* manganese thiochromite (space group Fd-3m), neutral chromium vacancy defect, 28 atoms per supercell, pure elements as reference: DFT (PBEsol) formation energy 3.2 eV
* W2NbCrN4 (space group P3m1): DFT-LDA near-Fermi-level density of states (DOS, window half-width ≈ 0.4 eV) 0.472 states/eV per atom
* β-trisilicon tetranitride, (0001) surface plane, 7.3 Å thick: revPBE calculated E_gap 1.8 eV; vs measured: bulk Si3N4 (amorphous): band gap = 5.0 eV (stoichiometric)
* MgCdZn2Si2O8 (space group C2): r2SCAN meta-GGA (remark: doubtful: it includes the strain energy of another functional's geometry) mixing energy relative to CdZnSiO4 and MgZnSiO4 in the I212121 structure 14.44 meV/atom
* WMoTe4 (space group P-6m2): DFT-LDA G_Hill 38.67 GPa, Hill-averaged Young's modulus 90.57 GPa, elastic tensor component C11 147.0 GPa, elastic tensor component C12 30.46 GPa
* GaAlP2 (space group R3m), (11-20) surface plane, 5.8 Å thick: RPBE EA 4.8 eV
* Na2PdC2 (space group P-3m1), (11-20) surface, 6.7 Å film: HSE06@PBE calculated smallest valence-to-conduction band gap at the same k-point 1.581 eV; vs measured: bulk Na2PdC2 (P-3m1): smallest direct gap = 2.09 eV (powder, diffuse reflectance)
* GeSi3 (space group P3m1), aluminum substituting for silicon (next to 1 Ge and 3 Si), 1/27 substitution: MS2 (remark: doubtful: it includes the strain energy of another functional's geometry) substitutional energy 0.7 eV
* NiCu3 (space group Pmmm), (110) surface plane, 6.2 Å thick: DFT (PBE) surface energy 1.5 J/m²
* 3C-carborundum, (110) surface plane, hydrogen-terminated film, 10.8 Å thick: DFT (PBE) ionization potential 5.1 eV
* hafnium(IV) silicate (space group I41/amd), niobium substituting for hafnium, 1/6 substitution: revPBE M_tot per cell 1 μ_B, largest single-site spin moment (m_max) 0.755 μ_B
* Si2AsP, neutral arsenic vacancy defect (site 3 of 3) in a sheet, 36-atom simulation cell: DFT (PBE) (remark: doubtful) work function 5.0 eV
* tetragonal Bi2Pd, tin substituting for bismuth, (001)-oriented, in-plane biaxial strain of -1.2%, 1 of 18 sites doped: PBE+D3(BJ) near-Fermi-level density of states (DOS, window half-width ≈ 0.4 eV) 0.379 states/eV per atom
* Pb3SSe2 (space group Immm), (001) surface plane, 12.8 Å thick: DFT (PBEsol) EA 4.0 eV
* ZrNbC2 (space group R-3m): RPBE near-Fermi-level density of states (DOS, window half-width ≈ 0.4 eV) 0.307 states/eV per atom
* gamma′-Cu3Al, neutral aluminum vacancy defect, Al-rich case, periodic cell with 32 atoms: DFT (PBEsol) formation energy 2.1 eV
* MgZn2O3 (space group P3m1), antimony substituting for magnesium (site 2 of 2), 1/6 substitution: DFT (PBE) (remark: doubtful) substitutional energy 5.7 eV
* Ga5AlSb6 (space group C222): DFT (PBE) formation energy per atom -0.2 eV atom⁻¹
* rock-salt ZrC (space group Fm-3m), (110) surface, 9.9 Å film: DFT (PBEsol) work function 3.3 eV; vs measured: ZrC (Fm-3m): work function = 3.8 eV
* scandium orthoaluminate (space group R3c), indium substituting for aluminum, 1/8 substitution: HSEsol calculated largest energy gap near the Fermi level 6.611 eV, calculated E_LUMO − E_HOMO 6.611 eV
* monoclinic zinc tungsten oxide, (001) surface plane, 7.4 Å thick: HSE06@PBE EA 5.0 eV
* B2 NiAl (space group Pm-3m), (110) surface, 6.1 Å film: MACE-MPA-0 (machine-learned potential) surface energy 1.5 J/m²
* Na8Tl2Cl3F5Br2 (space group Pm): DFT (PBEsol) harmonic average of the effective mass of holes over crystal directions 0.862 mₑ
* byströmite (magnesium antimonate), (100) surface plane, 7.0 Å thick: DFT (PBEsol) calculated E_gap 1.9 eV; vs measured: bulk MgSb2O6 (P42/mnm): band gap = 4.05 eV (powder, UV-vis diffuse reflectance)
* Ti2WGe6 (space group C222): PET-OMAD-S (machine-learned potential) formation energy per atom -0.4 eV atom⁻¹
* In6P5As (space group C222), neutral phosphorus vacancy defect (site 3 of 3), 24 atoms per supercell, pure elements as reference: PET-OMat-S (machine-learned potential) formation energy 2.1 eV
* Fe2CoNi (space group Pmmm): DFT-LDA near-Fermi-level density of states (DOS, window half-width ≈ 0.4 eV) 1.161 states/eV per atom, spin polarization near the Fermi level -35.79 %, largest single-site spin moment (m_max) 2.587 μ_B
* CoPtGeSi (space group Pmn21), (100) surface plane, 3.5 Å thick: DFT (PBEsol) surface energy 1.6 J/m²
* NaSrPbLaTi4O12 (space group P-42m): r²SCAN+rVV10 electron effective mass m* 0.70 mₑ
* In2Ga3As4Sb (space group Cm), (010) surface plane, 6.3 Å thick: DFT (PBEsol) ionization potential 4.9 eV
* Hf2SeTe3 (space group P3m1), arsenic substituting for tellurium (site 3 of 3), 1/12 substitution: r²SCAN+rVV10 a-axis lattice constant 3.856 Å, cell parameter along the c axis 13.89 Å, avg. dopant–NN distance (3 neighbors) 2.613 Å, relative change in volume per atom 0.716 %
* SnSi2CGe2 (space group P3m1), neutral antisite germanium on the carbon sublattice, 24 atoms per supercell, pure elements as reference: PW91 (remark: doubtful: it includes the strain energy of another functional's geometry) formation energy -0.2 eV